Calculated properties

Experimentally, AlN (P63mc) at ambient pressure has a volume of 10.43 Å³/atom (diffraction).
Task: estimate the MEAM (force field) result for AlN (at 10 GPa).
Answer: cell volume per atom 10.0 A^3/atom

Experimentally, MgGeO3 (R-3) has a volume of 9.67 Å³/atom (diffraction).
Q: What does DFT-LDA give for ilmenite-type MgGeO3 in R-3?
A: The cell volume per atom is 9.5 A^3/atom.

In experiments on CaIrO3 (Cmcm), the volume is 11.31 Å³/atom (293 K, diffraction).
Q: What does DFT (PBEsol) give for post-perovskite CaIrO<sub>3</sub>?
A: The cell volume per atom is 11.2 A^3/atom.

Q: What does DFT-LDA give for YScAlN<sub>3</sub> in Imm2 (+1.2% uniaxial strain along [001])?
A: The cell volume per atom is 11.3 A^3/atom.

Task: estimate the DFT (r2SCAN) result for ordered Ga<sub>0.5</sub>In<sub>0.5</sub>As<sub>0.5</sub>Sb<sub>0.5</sub> in P3m1.
Answer: cell volume per atom 28.7 A^3/atom

Task: estimate the DFT (PBEsol) result for LiNbNCl in P-6m2.
Answer: cell volume per atom 13.1 A^3/atom

Task: estimate the PET-OMat-S (machine-learned potential) result for Sc<sub>2</sub>GaN<sub>3</sub> in C2/m.
Answer: cell volume per atom 11.0 A^3/atom

Q: What does DFT (PBE) give for Ga<sub>2</sub>SbCl in R-3m?
A: The cell volume per atom is 26.4 A^3/atom.

Task: estimate the DFT (PBE) result for TiTaCSi in R3m (at 6 GPa).
Answer: cell volume per atom 13.2 A^3/atom

Q: What does GFN1-xTB (tight binding) give for Si2GeC in P-4m2?
A: The cell volume per atom is 16.3 A^3/atom.

Task: estimate the PET-MAD-S 1.6 (machine-learned potential) result for Ir<sub>2</sub>N in P6<sub>3</sub>/mmc.
Answer: cell volume per atom 11.7 A^3/atom

Task: estimate the MACE-MPA-0 (machine-learned potential) result for La2Mn3Ir3Ge4 in P2/m (+0.75% biaxial strain in the (001) plane).
Answer: cell volume per atom 17.9 A^3/atom

Task: estimate the PET-OMAD-S (machine-learned potential) result for ordered Cd<sub>0.625</sub>Hg<sub>0.375</sub>Te in Pm (+1.5% biaxial strain in the (010) plane).
Answer: cell volume per atom 34.9 A^3/atom

Task: estimate the DFT (PBEsol) result for HfNiGe in F-43m (-1% biaxial strain in the (001) plane).
Answer: cell volume per atom 15.9 A^3/atom

Q: What does PET-MAD-S 1.6 (machine-learned potential) give for NbTi<sub>3</sub>O<sub>8</sub> in C2/m (-2.4% biaxial strain in the (100) plane)?
A: The cell volume per atom is 10.6 A^3/atom.

Task: estimate the DFT (r2SCAN) result for SrTiNi<sub>2</sub>Zn in Amm2 (-2% biaxial strain in the (001) plane).
Answer: cell volume per atom 18.0 A^3/atom

Measurements on CaAl2Si2 (P-3m1) find a volume of 21.11 Å³/atom (diffraction).
Q: What does DFT (r2SCAN) give for CaAl<sub>2</sub>Si<sub>2</sub> in P-3m1?
A: The cell volume per atom is 21.1 A^3/atom.

Q: What does DFT (r2SCAN) give for Ge3SiO8 in C2?
A: The cell volume per atom is 14.5 A^3/atom.

In experiments on unstrained CaMgSi (Pnma), the volume is 22.68 Å³/atom (100 K, diffraction).
Q: What does PET-OMat-S+D3(BJ) (machine-learned potential) give for CaMgSi in Pnma (+0.8% uniaxial strain along [001])?
A: The cell volume per atom is 21.9 A^3/atom.

Task: estimate the DFT (PBE) result for Ti3Sn in Cmcm (-1% biaxial strain in the (010) plane).
Answer: cell volume per atom 17.8 A^3/atom

Q: What does DFT (PBE) give for CoRu<sub>3</sub>Si<sub>4</sub> in Pm (-0.75% uniaxial strain along [100])?
A: The cell volume per atom is 13.2 A^3/atom.

Task: estimate the DFT (PBE) result for beta-pyrochlore CsOs<sub>2</sub>O<sub>6</sub> (-1.5% biaxial strain in the (001) plane).
Answer: cell volume per atom 14.6 A^3/atom

Task: estimate the DFT (PBE) result for PtAu in P4/mmm.
Answer: cell volume per atom 16.8 A^3/atom

Q: What does MACE-MPA-0 (machine-learned potential) give for PbSrHf2O6 in P4/mmm?
A: The cell volume per atom is 14.3 A^3/atom.

In experiments on PbSnO3 (Fd-3m), the volume is 15.39 Å³/atom (diffraction).
Task: estimate the DFT (PBEsol) result for cubic perovskite PbSnO<sub>3</sub> in Pm-3m.
Answer: cell volume per atom 13.5 A^3/atom

Q: What does rev-vdW-DF2 give for GaBS2 in P-6m2 (+2.4% biaxial strain in the (0001) plane)?
A: The cell volume per atom is 18.0 A^3/atom.

Task: estimate the SevenNet-0 (machine-learned potential) result for NaLaZr<sub>2</sub>O<sub>6</sub> in Imm2 (+3.6% biaxial strain in the (001) plane).
Answer: cell volume per atom 14.5 A^3/atom

Q: What does SCAN give for Li<sub>2</sub>InSb in P4/mmm (+1.6% biaxial strain in the (001) plane) (remark: doubtful: the k-mesh, or the interpolation on it, may be too coarse)?
A: The cell volume per atom is 20.1 A^3/atom.

Q: What does DFT-LDA give for GaAlAs2 in Pmc21?
A: The cell volume per atom is 22.3 A^3/atom.

Task: estimate the DFT-LDA result for ordered Zr<sub>0.5</sub>Ti<sub>0.5</sub>N in R-3m (-3.6% biaxial strain in the (0001) plane).
Answer: cell volume per atom 9.9 A^3/atom

Task: estimate the PET-OMat-S (machine-learned potential) result for Sn<sub>2</sub>Al in I4/mmm.
Answer: cell volume per atom 24.4 A^3/atom

Q: What does DFT (r2SCAN) give for SrLaCuO4 in I4mm?
A: The cell volume per atom is 13.1 A^3/atom.